Calculated properties

Zn4S3Se (space group P3m1), neutral Zn vacancy (site 4 of 4), 32-atom cell, from the pure elements | DFT-LDA | E_f 3.88 eV
Fe2TeO6 (space group P42/mnm, tetragonal), phosphorus substitutional on oxygen (site 2 of 2), doped with 8.33% phosphorus | DFT (PBEsol) | DOS near E_F (about ±0.4 eV) 0.553 states/eV per atom | spin polarization around the Fermi energy -42.36 %
Li2PbGeS4 (space group I-42m), (100) surface, 9.7 Å film | DFT (PBEsol) | VBM depth below vacuum 6.17 eV
MoTe2, two-dimensional (2D) nanosheet | WC | electron affinity 3.96 eV
BiInS3, Sn substituting for In in a sheet, 1 in 7 | DFT (PBEsol) | total magnetic moment per cell 1 Bohr magnetons | largest local spin magnetic moment μ_spin 0.155 Bohr magnetons
HfSnO4 (space group P21/m, monoclinic), (100) slab, d_slab = 11.3 Å | DFT-LDA | calculated E_g^dir 2.106 eV
ordered Ta0.25Nb0.75N (space group C2, monoclinic) | AM05 | formation energy from the elements -1.44 eV per atom
YScN2 (space group P4/mmm, tetragonal) | HSE03 | calculated E_g^dir 0.753 eV
Fe (space group Fm-3m, cubic), (111) slab, d_slab = 7.9 Å | DFT (PBE) (remark: doubtful) | electron work function 5.11 eV; vs measured: Fe (Im-3m): work function 4.81 eV ((111) face)
TiTaCN (space group R3m, rhombohedral), bismuth substitutional on titanium, sublattice concentration 1/13 | DFT-LDA (remark: doubtful: it includes the strain energy of another functional's geometry) | substitution energy E_sub 9.26 eV
TaWTe4 (space group Pmn21, orthorhombic) | DFT (PBE) (remark: doubtful: it includes the strain energy of another functional's geometry) | formation energy from the elements -0.19 eV per atom
CdSnO3 (space group C2/m), (001) surface, 14.1 Å film | DFT (PBEsol) | average nearest-neighbour interatomic distance 2.061 angstrom | slab thickness between the outermost nuclei 12.91 angstrom | smallest interatomic separation 2.002 angstrom
Ta5Si3 (space group Fmmm, orthorhombic), antimony substitutional on silicon (10-fold site), sublattice concentration 1/12 | DFT (PBEsol) | substitution energy E_sub 1.77 eV
zinc-blende ZnSe, (110) slab, d_slab = 6.0 Å | DFT-LDA | VBM depth below vacuum 5.90 eV; vs measured: ionisation energy 6.82 eV ((110) face)
Hf2CSi (space group Imm2), (100) surface, 7.7 Å film | DFT (r2SCAN) | surface energy per unit area 1.84 J/m2
NaSb2 (space group Fd-3m), neutral Sb vacancy, 48-atom cell | DFT (PBEsol) (remark: doubtful) | DOS near E_F (about ±0.4 eV) 0.231 states/eV per atom
GaAlO3 (space group R-3, rhombohedral), (10-11) slab, d_slab = 8.1 Å | MS2 | electron affinity 4.30 eV
Hf3SnSe2S6 (space group C2/m, monoclinic), two-dimensional (2D) nanosheet, 1 layer thick | r²SCAN+D3(BJ) | VBM depth below vacuum 6.57 eV
ScTlSe2 (space group R-3m), (11-20) surface, 7.8 Å film | HSEsol | calculated E_g^dir 2.314 eV
SnSi5C6 (space group P3m1, trigonal), indium substitutional on silicon (site 5 of 5), sublattice concentration 1/15 | DFT (PBE) | substitution energy E_sub 3.25 eV
Ga2AlPAs2 (space group P3m1, trigonal), (11-20) slab, d_slab = 4.0 Å | HSE06@PBE | VBM depth below vacuum 5.91 eV
RhNiAl2 (space group P4/mmm, tetragonal) | DFT (PBEsol) | DOS near E_F (about ±0.2 eV) 0.419 states/eV per atom | mean Fermi speed 4.629 10⁵ m/s
TiVCo2Si2 (space group Pmn21, orthorhombic), (100) slab, d_slab = 5.4 Å | DFT-LDA | DOS near E_F (about ±0.2 eV) 1.151 states/eV per atom
In2GaN3 (space group Imm2), neutral Ga vacancy, 30-atom cell | DFT-LDA | total magnetic moment per cell 2.996 Bohr magnetons | largest local spin magnetic moment μ_spin 0.557 Bohr magnetons